Simulation summary

Sb2CuSn (Fm-3m) by GGA-PBEsol → average volume per atom 23 Å³ per atom
MoCu5 (R-3c), under biaxial strain of -1.5% in the (0001) plane by EAM (force field) → average volume per atom 12 Å³ per atom
TmNiSn (Pnma) by GGA-PBE → average volume per atom 20 Å³ per atom
Sc3Ga2N5 (C2/m), under biaxial strain of -2.25% in the (001) plane by GGA-PBEsol → average volume per atom 10 Å³ per atom
Zr3HfO8 (P4/mmm), pressurized to 6 GPa by DFT-LDA → average volume per atom 10 Å³ per atom
Pb2MnFeO6 (P4/mmm) by PET-OMat-S (machine-learned potential) → average volume per atom 12 Å³ per atom
rock-salt VC (Fm-3m) by GGA-PBE → average volume per atom 9 Å³ per atom; vs experiment: volume = 9.14 Å³/atom (diffraction)
SiGe (Cm), under biaxial strain of +1% in the (001) plane by CHGNet 0.3.0 (machine-learned potential) → average volume per atom 22 Å³ per atom
PbZnS2 (R3m) by GGA-PBE → average volume per atom 28 Å³ per atom
RbTaO3 (Amm2) by MACE-MPA-0 (machine-learned potential) → average volume per atom 14 Å³ per atom; vs experiment: RbTaO3 (C2/m): volume = 16.53 Å³/atom (diffraction)
CsPbBr3 (Amm2), -1.2% uniaxial strain along [010] by GGA-PBEsol → average volume per atom 39 Å³ per atom; vs experiment: unstrained CsPbBr3 (Pnma): volume = 39.66 Å³/atom (293 K, diffraction)
Hf5CN4 (R-3m) by GGA-PBEsol → average volume per atom 12 Å³ per atom
CrZn3Tl2Se4 (P-4m2) by rev-vdW-DF2 → average volume per atom 24 Å³ per atom
Co2PtNiAl4 (P4/mmm) by GGA-PBEsol → average volume per atom 12 Å³ per atom
SbFeAl2O6 (R3) by PBE+U → average volume per atom 11 Å³ per atom
GeZn2PSb (P4mm), pressurized to 1.5 GPa by MACE-MPA-0 (machine-learned potential) → average volume per atom 22 Å³ per atom